Computed values

## ilmenite AgSbO3 (R-3)
r²SCAN results
mean atomic volume: 13.8 Å³ per atom
measured: AgSbO3 (Fd-3m): volume 13.44 Å³/atom (298 K, diffraction)

## Cd₃GeHgTe₆ (Cc, no. 9)
HSE06 results
mean atomic volume: 33.8 Å³ per atom

## HfTa2Sb (Cmcm)
r2SCAN+rVV10 results
mean atomic volume: 19.7 Å³ per atom

## sodium bismuth double tungstate (NaBiW₂O₈) (P1̄, no. 2)
r²SCAN results
mean atomic volume: 13.4 Å³ per atom